First-principles data

compound & space group & lab value & theory & result \\
\hline
tetragonal Ga4IrPd3Y2 & P-4m2 & - & r2SCAN meta-GGA & zz component of the Y electric-field-gradient tensor in its principal axis system 1.67 ×10²¹ V/m²; ηQ(Y) 0.90 \\
tetragonal bismuth(III) oxide (Bi2O3) & P-421c & bulk modulus 38 GPa (powder, synchrotron X-ray diffraction in a diamond anvil cell) & r2SCAN meta-GGA & ∂Eg/∂p -77.9 meV/GPa; computed band gap volume deformation potential 2.71 eV; computed derivative of the smallest direct gap with respect to ln V 2.71 eV; bulk modulus B 34.8 GPa \\